DFT results

compound; symmetry; system; theory; remark; result; experimental value
clean Si-Co-Si trilayer-terminated CoSi2(111); -; "surface Co atom (bonded to 7 Si, and to In of the adsorbate; 0.5 Å below the adsorbate-free surface's top heavy atom) beside intact adsorbed InCl3, surface concentration Γ = 0.91 nm⁻²"; RPBE ΔSCF on r2SCAN+rVV10 geometries; "its lab check passed, but had no case like this; at best metastable, as a reacted form is lower"; XPS chemical shift of Co 2p3/2 from the substrate component -0.02 eV; -
InAl7N8; Cm; Si on Al's site, an ordered alloy, on the 4b site with 4 N neighbours at a mean 1.89 Å; r2SCAN with HSE06 band edges; this method missed its lab check; "most positive stable charge 1 e; lowest value of q among the stable charge states 0.00 e"; -
α-cristobalite SiO2(101) surface with 4.9 single silanol groups per nm²; -; "surface O atom (bonded to H and Si, and to Al of the adsorbate; donating an H bond to O; level with the adsorbate-free surface's top heavy atom) beside the adsorbed product of the step O-AlMe(OiPr)* + O3 → O-Al(OiPr)(OOOMe)* (earlier: AlMe2(OiPr) monomer binds at O-H and loses Me as CH4), surface concentration Γ = 0.61 nm⁻²"; r2SCAN ΔSCF on r2SCAN+rVV10 geometries; "its lab check passed, but had no case like this; the product may have lower forms"; "oxygen 1s ionisation energy referred to the adsorbate-free surface's vacuum level after calibration against a single measured line 539.63 eV; XPS chemical shift of O 1s from the substrate component 1.66 eV; initial-state contribution to the substrate-referenced oxygen 1s binding-energy shift 1.49 eV; O 1s core-level shift from the substrate line (final-state part only) 0.17 eV"; -
cubic diamond (carbon); -; Mo_C, charge q = 0, 2S = 2; HSE06; from a small supercell, whose images affect the defect strongly; isotropic on-site force constant of Mo 41.6 eV/Å²; -
amorphous HfO2 with 6.7 OH per 100 Å² of surface; -; "reaction O-H* + HfI4 → O-HfI3* + HI at a full inhibitor layer of ethanol (bound by EtOH + OH* → C2H5O* + H2O; 5.9 per nm²), 1.19 nm² supercell"; r2SCAN+rVV10; "not checked against measurements; a lower path may exist; an unconfirmed saddle; one patch of a glass that a learned potential made"; "apparent barrier (transition state vs. separated reactants) 0.09 eV; ΔE‡ (from the adsorbed state) 0.79 eV; transition-state energy difference between the inhibited and uninhibited surfaces (inhibited − uninhibited, each at its best site) 2.23 eV"; -
low-density a-InGaZnO4 model with ρ = 5.53 g·cm⁻³; -; "Ga atom (bonded to 4 O; 3.95 Å from the defect) at an O vacancy (charge +2; the missing O was bonded to 2 In and 1 Ga; nearest metals In at 2.2 Å, Ga at 2.3 Å, In at 2.4 Å, In at 3.3 Å and Ga at 3.6 Å)"; r2SCAN; "such values missed their lab check; a learned potential made the glass; the sign means little, as η is near 1"; "nuclear quadrupole coupling constant C_Q of ⁷¹Ga -10.2 MHz; asymmetry ηQ of the quadrupole coupling tensor 0.94"; -
a-HfO2/a-Al2O3 stack; -; "O atom (bonded to 1 Al at 1.80 Å and 2 Hf at 2.00 to 2.28 Å; 4.4 Å from the defect's centre; 1.4 Å into the amorphous HfO2 from the interface) at an O vacancy (charge +2; 1.0 Å into the amorphous Al2O3 from the interface) in a stack"; HSE06; "one small model of the interface; includes a wider rearrangement of the stack"; IAO partial charge on O in the ground state -0.81 e; -
the sublimation 2 ZrF4(s) → Zr2F8(g); -; framework structure, space group P42/m, 8 formula units per primitive cell; rev-vdW-DF2; "this method missed its lab check on differences between like compounds; this functional's sublimation energies depend on the pseudopotentials"; "sublimation energy excluding zero-point and thermal contributions 316.3 kJ/mol; enthalpy of sublimation at 298 K 312.2 kJ/mol"; -
2H-molybdenum disulfide; -; N_S-Nb_Mo pair, 2H polytype, at the measured lattice, charge 0, Cs symmetry, local vibrational mode: the highest of 4; RPBE; -; harmonic frequency ω 591 1/cm; -
silicon-I; -; Ge_Si-Si_i pair, charge +1, spin 1/2, about Cs symmetry, nucleus: Si with 4 Si at 2.35 to 2.38 Å, 3.06 Å from the atom with the most spin, mean of 2 alike; PBEsol on HSE06 geometries; this charge is never the stable one; ∫(ρ↑ − ρ↓) dV over the atom's Voronoi cell 0.022 electrons; -
a-InGaZnO (In:Ga:Zn = 3:1:2); -; "O atom (neighbours Ga at 1.87 Å (which has 4 O), Zn at 1.98 Å (4 O), Zn at 1.99 Å (4 O), In at 2.54 Å (4 O); 3.35 Å from the defect) at an O vacancy (charge 0; the missing O was bonded to 2 In and 1 Ga; nearest metals Ga at 1.5 Å, In at 1.8 Å, In at 2.5 Å, Ga at 3.4 Å and Zn at 3.5 Å), smeared by 1 eV, energy axis anchored to the peak position measured for ZnO"; r2SCAN with half a core hole; "such values missed their lab check; a learned potential made the glass"; "oxygen K-edge XAS onset (0.25 Mb cross-section threshold) 531.56 eV; centre of gravity of the oxygen K-edge X-ray absorption spectrum over 528–548 eV 538.50 eV; O K-edge XAS peak position (1st of 2 peaks) 536.5 eV; energy of the 2nd of 2 maxima in the oxygen K-edge X-ray absorption spectrum 544.3 eV"; -
SiH3SiH2 on the (0001) surface of ruthenium precovered with 11.8 oxygen atoms per nm²; -; surface cell area 1.02 nm²; rev-vdW-DF2; -; "nearest surface Ru distance from adsorbate Si 2.45 angstrom; nearest surface Ru distance from adsorbate H 1.75 angstrom; maximum Si–H bond distance in the adsorbate 1.69 angstrom; d_Si–Si of the adsorbed species 2.37 angstrom"; -
wurtzite Al0.75Sc0.25N doped with Ti (12.5% of cation sites), charge-compensated by cation vacancies (4.17% of cation sites); -; unstressed single-domain crystal, disorder represented by a single Al28Sc12Ti6N48 quasirandom cell; r2SCAN; "the same calculation in r2SCAN+rVV10 missed its lab check; functionals disagree widely"; thin-film piezoelectric coefficient d33,f along c, substrate-clamped 23.83 pm/V; -
CdCl2-type nickel chloride; -; -; RPBE//rev-vdW-DF2; "open d shells are described poorly without a U; only collinear orders in a small cell were searched"; "total magnetic moment per formula unit 0.00 μB; largest site-resolved magnetic moment 1.48 μB"; ordered moment 2.11 μB (for Ni)
zinc-blende boron nitride; -; H_i-H_i pair, charge 0, atom: N with 1 H at 0.99 Å and 3 B at 1.54 Å, 1.0 Å from the defect; HSE06 ΔSCF on r2SCAN geometries; such values missed their lab check; N 1s binding energy shift with respect to the pristine bulk 0.37 eV; -
alpha-alumina; R-3c; Ge_Al-Va_Al pair, charge 0, spin 1, about C1 symmetry, nucleus: Al with 6 O at 1.82 to 2.00 Å, 1.93 Å from the atom with the most spin; DD-PBE0 on HSE06 geometries; "the ground state is unsure; the isotropic part lacks core polarization"; "²⁷Al isotropic hyperfine coupling constant -12.2 MHz; b(²⁷Al) = (A∥ − A_iso)/2 0.68 MHz"; -